[rMS-RPBEl] tetragonal Al2 Ti1 Zr1 (space group P4/mmm, no. 123): volume = 17.9 Å³ per atom
[GFN1-xTB (tight binding)] cubic carbon (C) (space group Fd-3m, no. 227), (110) biaxial strain, ε = -1.5%: volume = 5.4 Å³ per atom; vs experimental value: unstrained C (Fd-3m): volume = 5.67 Å³/atom (323 K, diffraction)